Computed values

[DD-r2SCANH] Sr2ScSbO6 (I4/m), Ca substituting for Sr (CaSr), on 1 of 8 sublattice sites: theoretical widest gap near the Fermi level = 6.944 eV, theoretical gap between filled and empty levels = 6.944 eV
[GGA-PBEsol] CdTiO3 (Pmc21), Al substituting for Cd (AlCd) (site 1 of 2), on 1 of 8 sublattice sites: theoretical widest gap near the Fermi level = 2.191 eV, theoretical gap between filled and empty levels = 0.000 eV [experiment: undoped CdTiO3 (phase not stated): band gap = 2.8 eV]
[r²SCAN] α-P3N5 (C2/c), As substituting for N (AsN) (site 2 of 3), on 1 of 20 sublattice sites: theoretical widest gap near the Fermi level = 3.580 eV, theoretical gap between filled and empty levels = 3.580 eV [experiment: P3N5 (amorphous): optical gap = 5.1 eV (film, approximate value)]
[r²SCAN] ilmenite-type LiNbO3 (R-3), Ga substituting for Li, 1 in 8: theoretical widest gap near the Fermi level = 2.982 eV, theoretical gap between filled and empty levels = 1.339 eV [experiment: undoped LiNbO3 (R3c): optical gap = 3.79 eV]
[DD-RSH-CAM] Cs2LiIrBr6 (P-3m1): theoretical widest gap near the Fermi level = 5.245 eV, theoretical gap between filled and empty levels = 5.245 eV
[GW (G₀W₀@r2SCAN)] Pb5SnS5Se (Pm): theoretical widest gap near the Fermi level = 0.235 eV, theoretical gap between filled and empty levels = 0.235 eV
[HSE] SrCaSb (I4/mmm), Si substituting for Sb (SiSb), on 1 of 10 sublattice sites: theoretical widest gap near the Fermi level = 0.449 eV, theoretical gap between filled and empty levels = 0.000 eV, net spin moment of the cell = 1 μB, largest spin moment on one atom = 0.031 μB
[DD-RSH-CAM] Ta2O5 (Cmmm), Mo substituting for Ta (MoTa), dopant: Mo, 8.33% (remark: doubtful): theoretical widest gap near the Fermi level = 3.318 eV [experiment: undoped Ta2O5 (phase not stated): band gap = 4.2 eV (300 K)]
[HSE] ZnS (Cm), Se substituting for Zn (SeZn) (site 2 of 5), on 1 of 15 sublattice sites: theoretical widest gap near the Fermi level = 2.290 eV, theoretical gap between filled and empty levels = 2.290 eV [experiment: undoped ZnS (β, F-43m): band gap = 3.66 eV]
[r2SCAN+D3(BJ)-ATM] MgPd3O6 (Cmmm): theoretical widest gap near the Fermi level = 0.500 eV, theoretical gap between filled and empty levels = 0.500 eV
[Hartree-Fock] Pb3O4 (Pbam): theoretical widest gap near the Fermi level = 8.012 eV, theoretical gap between filled and empty levels = 8.012 eV [experiment: Pb3O4 (P42/mbc): band gap = 2.1 eV (powder, optical)]
[HSE] Pb3SSe2 (P-1), neutral Pb interstitial, 24-atom cell: theoretical widest gap near the Fermi level = 0.324 eV, theoretical gap between filled and empty levels = 0.324 eV
[HSE] Mg2TeO5 (C2/c), Zn substituting for Mg (ZnMg), on 1 of 12 sublattice sites: theoretical widest gap near the Fermi level = 4.396 eV, theoretical gap between filled and empty levels = 4.396 eV
[HLE16] Ga4Al4AsSb7 (Cm), Cd substituting for Ga (site 2 of 4), 12.5% Cd: theoretical widest gap near the Fermi level = 0.342 eV, theoretical gap between filled and empty levels = 0.000 eV
[TPSSh] Ruddlesden-Popper Ba2SnO4 (I4/mmm): theoretical widest gap near the Fermi level = 3.949 eV, theoretical gap between filled and empty levels = 3.949 eV
[HSE] LaTlI, Sr substituting for La (SrLa) in a sheet, on 1 of 8 sublattice sites (remark: doubtful): theoretical widest gap near the Fermi level = 0.506 eV, net spin moment of the cell = 0.500 μB, largest spin moment on one atom = 0.032 μB